Simulation summary

formula & space group & case & experiment & theory & result \\
\hline
CuAlS2:Zn ([Zn] = 10^15 cm⁻³, growth temperature 500 °C, anion share 1, Cu share 1) & - & - & - & HSE (33% exact exchange) defect energies with mass action & log10 of the compensating charge per cm³ 14.58; supersaturation -0.641 eV \\
Ni3VS4 & P-43m & - & - & DFT-PBE & largest atomic moment 0.50 μB; magnetisation 0.17 T; size of the spin polarisation at Fermi level 15 %; lead of parallel spins over the best other order 6 meV per magnetic atom \\
Cu on Pd(100) (substrate temperature 310 K, deposition rate 0.05 ML/s) & - & - & - & PBE hop and exchange barriers with kinetic Monte Carlo & atoms swapped into the seed 0.0 % \\
CdI2-type MgI2 & P-3m1 & - & volume 34.18 Å³/atom (150 K, diffraction) & r2SCAN+rVV10 & volume 34.4 Å³ per atom \\
Ba2PtBi & Fm-3m & - & - & DFT-r2SCAN & largest atomic moment 0.18 μB; magnetisation 0.04 T; size of the spin polarisation at Fermi level 51 %; lead of parallel spins over the best other order 7 meV per magnetic atom \\
LuAu4 & I4/m & (110) surface & - & r2SCAN+rVV10 & work function 4.85 eV \\
LaRh2Ge2 (001) surface & I4/mmm & differently terminated & - & DFT-r2SCAN & surface energy 1.20 J/m² \\
RbRh2BiSb & I4mm & - & - & DFT-PBE & density 7.42 g/cm³; energy above competing phases -4 meV/atom; cohesive energy 3.84 eV/atom; states at Fermi level 0.41 per eV per atom \\
PdAg5Cd & Imm2 & - & - & DFT-r2SCAN & volume 17.2 Å³ per atom \\
CdI2-type iron(II) bromide & - & - & saturation moment per atom 1.416 μB (in a saturating field, 4.2 K, magnetization above the metamagnetic transition at 3.15 T) & r2SCAN+rVV10 & magnetisation 0.00 T \\
B-doped Si with a dopant concentration of 7.5×10¹⁴/cm³ and −0.1% strain & - & - & - & VASP (PBEsol) & binding energy 39.1 meV; rms radius 2.89 nm; freeze-out temperature 68.6 K \\
SrGeN2 & I-42d & - & - & DFT-r2SCAN & net magnetic moment 0.00 μB per atom \\